DFT (PBEsol) predicts that A15 Mo3Si [Pm-3n] has a volume of 14 Å³ per atom. Experiment gives Mo3Si (Pm-3n) a volume of 14.58 Å³/atom (diffraction).
PET-OMat-S (machine-learned potential) gives RuWO4 [P-421m] (2 + 2 superlattice) a volume of 11 Å³ per atom.